Calculations on Fe3Ni3C2 (space group No. 150) (1 + 1 superlattice) with DFT (PBEsol) yield a magnetization M of 0.69 μ_B/atom.
With DFT (r2SCAN), we obtain for Cs2BiSbS4 (space group No. 156) (3 + 3 superlattice) an effective mass of electrons of 0.28 m0.
Calculations on Hf2GaB (space group No. 160) with PET-OMat-S (machine-learned potential) yield a volume per atom of 17.7 Å³ per atom.
Calculations on MgZrCo2Ni2 (space group No. 44) (1 + 1 superlattice) with PBEsol+DMFT yield a maximum long-time d-shell magnetic moment in the paramagnetic phase of 0.374 Bohr magnetons, a largest instantaneous d-electron local moment of 1.453 Bohr magnetons and a ratio of the quasiparticle effective mass to the band mass of 1.579.
Calculations on Mg2Zn2Cd2S4TeSe (space group No. 8) (2 + 2 superlattice) with MACE-MPA-0 (machine-learned potential) yield a volume per atom of 25.4 Å³ per atom.
With DFT-LDA, we obtain for MoWIrCo (space group No. 123) (2 + 2 superlattice) (remark: doubtful: it includes the strain energy of another functional's geometry) a ΔEf of -0.14 eV per atom.
With r2SCAN+rVV10, we obtain for Pd2NiPtSi2 (space group P-4m2) (1 + 1 superlattice) a DOS within ~0.4 eV of EF of 0.189 states/eV per atom.
With DFT-LDA, we obtain for a sheet of LaFI2 an E_vac − E_CBM of 3.90 eV.
With MVS, we obtain for Zr2Ti2Ag (space group No. 65) (1 + 1 superlattice) a DOS within ~0.4 eV of EF of 1.011 states/eV per atom.
Calculations on Be4IrAl (space group F-43m) with DFT (PBEsol) yield a bulk modulus K of 190 GPa.
With DFT (r2SCAN), we obtain for B2 rhodium aluminide (space group No. 221) a ΔEf of -1.18 eV per atom. Measurements on it find a formation enthalpy of -212.7 kJ/mol (powder, direct synthesis calorimetry).
With MACE-MPA-0 (machine-learned potential), we obtain for Pb3SnS2Te2 (space group No. 8) a volume per atom of 31.1 Å³ per atom.
With DFT (r2SCAN), we obtain for La2SeSF2 (space group No. 99) (1 + 1 superlattice) an effective mass of electrons of 0.47 m0.
Calculations on a two-dimensional structure of Pb2Bi2S5 (two layers, parallel, S over Bi) with sX-LDA yield a computed electronic band gap of 1.04 eV.
Calculations on CaBiSbO4 (space group C2/m) (2 + 2 superlattice) with hybrid DFT (HSE06) yield a computed electronic band gap of 2.92 eV.
With DFT (PBEsol), we obtain for AuGaS2 (space group I-42d) a volume per atom of 21.1 Å³ per atom.
Calculations on Mg4Ag6InHg (space group P2/m) (1 + 1 superlattice) with hybrid DFT (HSE06) (remark: doubtful: it includes the strain energy of another functional's geometry) yield a ΔEf of -0.19 eV per atom.
Calculations on Pd2CuNiIn4Bi2 (space group No. 156) (1 + 1 superlattice) with DFT (PBEsol) yield a volume per atom of 20.6 Å³ per atom.
Calculations on LaYOs4 (space group No. 51) (2 + 2 superlattice) with PET-MAD-S 1.6 (machine-learned potential) yield a volume per atom of 18.6 Å³ per atom.
Calculations on CaUSi4 (space group No. 51) (2 + 2 superlattice) with optB86b-vdW (remark: not the ground state) yield a magnetization M of 0.21 μ_B/atom.
With rev-vdW-DF2, we obtain for Zr2Mn2Co2SnPb (space group No. 115) (1 + 1 superlattice) (remark: not the ground state) a DOS within ~0.4 eV of EF of 1.185 states/eV per atom, a DOS spin polarization near EF of -51.24 % and a largest atomic spin magnetic moment of 2.829 Bohr magnetons.
Calculations on TiNb (space group No. 164) (2 + 2 superlattice) with r2SCAN+rVV10 yield a volume per atom of 17.8 Å³ per atom.
Calculations on ordered AgAl0.5Ga0.5O2 (space group No. 164) (3 + 3 superlattice) with vdW-DF2 yield a harmonic average of the effective mass of holes over crystal directions of 1.028 m0.
Calculations on Ru3As2 (space group No. 164) with DFT (PBEsol) yield a ΔEf of -0.08 eV per atom.